Simulation summary

Crystal	Symmetry	System	Functional	Remark	Result	observed
Co7NiP4	Pm, #6	-	GGA-PBE	-	maximum atom-resolved spin moment 0.010 Bohr magnetons	-
LuAl3O6	R3, #146	-	GGA-PBEsol	-	ΔEf -3.25 eV/atom	-
Ti3C2Al	P63/mmc	-	GGA-PBE	-	DOS within ~0.4 eV of EF 0.322 states/eV per atom	-
LiNbO3-type magnesium metasilicate	-	+3% [0001] uniaxial strain	GGA-PBEsol	-	strain energy Es 7.534 meV atom⁻¹; uniaxial stress σ (positive in tension) 9.395 GPa	-
Ti3CoPd2Ge3	Amm2, #38	+1% [100] uniaxial strain	MACE-MPA-0 (machine-learned potential)	-	strain energy Es 0.527 meV atom⁻¹; uniaxial stress σ (positive in tension) 1.147 GPa	-
TaNbV3Mn	R3m, #160	biaxially strained by +1% in the (0001) plane	PET-MAD-S 1.6 (machine-learned potential)	-	average volume per atom 14.7 A^3/atom	-
MoNbN2	P4/mmm	-	RPBE	-	ΔEf -0.55 eV/atom	-
Sr3Ru2SnO9	P4/mmm	+1% biaxial strain in the (110) plane	GGA-PBE	-	electron spin polarization in an energy window around EF -19.70 %; maximum atom-resolved spin moment 1.430 Bohr magnetons; strain energy Es 2.099 meV atom⁻¹; half-trace of the in-plane stress tensor (compression negative) 2.778 GPa	-
GeSi13	R3m	-2% biaxial strain in the (0001) plane	GGA-PBE	-	average volume per atom 20.0 A^3/atom	-
Mg2ZnSe2S	Cmc2_1, #36	-	GGA-PBEsol	-	ΔEf -1.09 eV/atom	-
W3NbS4Te4	Pm, #6	biaxially strained by -2.4% in the (010) plane	PBE+D3(BJ)	-	average volume per atom 20.8 A^3/atom	-
NbWS3Te	P3m1, #156	biaxially strained by -1.6% in the (0001) plane	PBE+D3(BJ)	-	average volume per atom 18.9 A^3/atom	-
Ti2V2Si3Ge	Pm	+1% uniaxial strain along [010]	PET-OMat-S (machine-learned potential)	-	average volume per atom 14.4 A^3/atom	-
BaSi6N8	Imm2, #44	biaxially strained by -1% in the (100) plane	r²SCAN	-	lattice parameter along the a axis 7.984 Å; lattice parameter b 9.259 Å; lattice constant c 4.791 Å; crystal density 3.918 g/cm³; mean nearest-neighbour (NN) spacing 1.777 Å; minimum first-shell distance around Si 1.662 Å	BaSi6N8 (Imm2): a = 7.932, b = 9.344, c = 4.836 Å (powder X-ray diffraction, on the paper's own axes)
L21 TiCo2Sn	-	-	GGA-PBEsol	-	ΔEf -0.43 eV/atom	formation enthalpy -154 kJ/mol (powder, 298 K, high-temperature direct synthesis calorimetry)
PdCrO2	C2/m	-1.5% uniaxial strain along [010]	DFT-LDA	doubtful: the average over energy may be far from the value at the Fermi level itself, and can even change the other way	DOS within ~0.4 eV of EF 0.418 states/eV per atom	-
nickel monosilicide	P6_3/mmc, #194	-	GGA-PBE	-	crystal density 5.605 g/cm³; mean nearest-neighbour (NN) spacing 2.358 Å; lattice parameter along the a axis 3.510 Å; lattice constant c 4.819 Å; shortest distance between nickel and a neighbouring atom 2.358 Å	NiSi (Pnma): density 5.927 g/cm³ (X-ray)
TaWMo2Se8	Pmm2, #25	biaxially strained by +1.2% in the (010) plane	PBE+D3(BJ)	doubtful	DOS within ~0.4 eV of EF 0.265 states/eV per atom	-
Ga2AlAs3	Imm2, #44	+1.6% [010] uniaxial strain	GW (G0W0 from PBEsol)	-	calculated min. direct gap 1.580 eV	-
half-Heusler titanium cobalt antimonide	-	+2.4% axial strain along [110] at fixed cross-section	r²SCAN	-	calculated energy gap 1.11 eV	-
ordered ScIn0.5Ga0.5O3	P-3m1, #164	-0.75% [0001] uniaxial strain	GGA-PBE	-	lowest zone-center optical phonon frequency (negative if imaginary) 63.19 cm-1; average electronic part of the relative permittivity 4.797; directionally averaged long-wavelength refractive index 2.190	-
TiAu4	I4/m, #87	-	GGA-PBE	-	lattice parameter along the a axis 6.578 Å; lattice constant c 4.004 Å; crystal density 16.02 g/cm³; mean nearest-neighbour (NN) spacing 2.830 Å	a = 6.46, c = 3.975 Å (D1a)
ZrSSe	-	sheet	rSCAN	doubtful	conduction band minimum below the vacuum level 5.14 eV	-
Fe3SiO5	Pmn2_1, #31	-	PBE+U	-	net spin moment 0.00 μ_B/atom	-
Bi3SbTe6	Cm	-	PBE+D3(BJ)	-	minimum first-shell distance around Bi 3.055 Å; largest Bi–ligand distance in the first coordination shell 3.241 Å	-
NiAs-type MnSe	P63/mmc	+1% uniaxial strain along [1-100]	B3LYP	-	calculated energy gap 2.08 eV	unstrained MnSe (NaCl type, Fm-3m): band gap 2.5 eV
ordered CdSn0.5Ge0.5O3	R3, #146	-	MACE-MPA-0 (machine-learned potential)	-	isotropic shear modulus μ (Hill approximation) 74.52 GPa; Young's modulus (Voigt–Reuss–Hill average) 192.3 GPa; elastic constant C11 298.2 GPa; elastic constant C12 133.2 GPa; elastic constant C13 91.97 GPa; elastic constant C33 192.2 GPa	-
ordered Hg0.5Zn0.5S0.5Se0.5	P3m1, #156	-	GGA-PBEsol	-	average volume per atom 23.9 A^3/atom	-
ordered Ge0.5Si0.5AsCl	C2, #5	biaxially strained by +1.5% in the (001) plane	DFT-LDA	-	average volume per atom 26.9 A^3/atom	-
ordered Mg0.4Zn0.6O	Imm2, #44	-	RPBE	-	harmonic mean of the directional hole effective masses 1.232 mₑ	-
face-centered cubic nickel	-	ferromagnetic	GGA-PBEsol	-	lattice parameter along the a axis 3.461 Å; crystal density 9.402 g/cm³; mean nearest-neighbour (NN) spacing 2.447 Å	Ni (Fm-3m): a = 3.516 Å (X-ray diffraction); Ni (cubic close-packed, Fm-3m): density 8.902 g/cm³ (298 K)
NaTiNb2O6	P4/mmm, #123	-	GGA-PBE	-	maximum atom-resolved spin moment 1.665 Bohr magnetons	-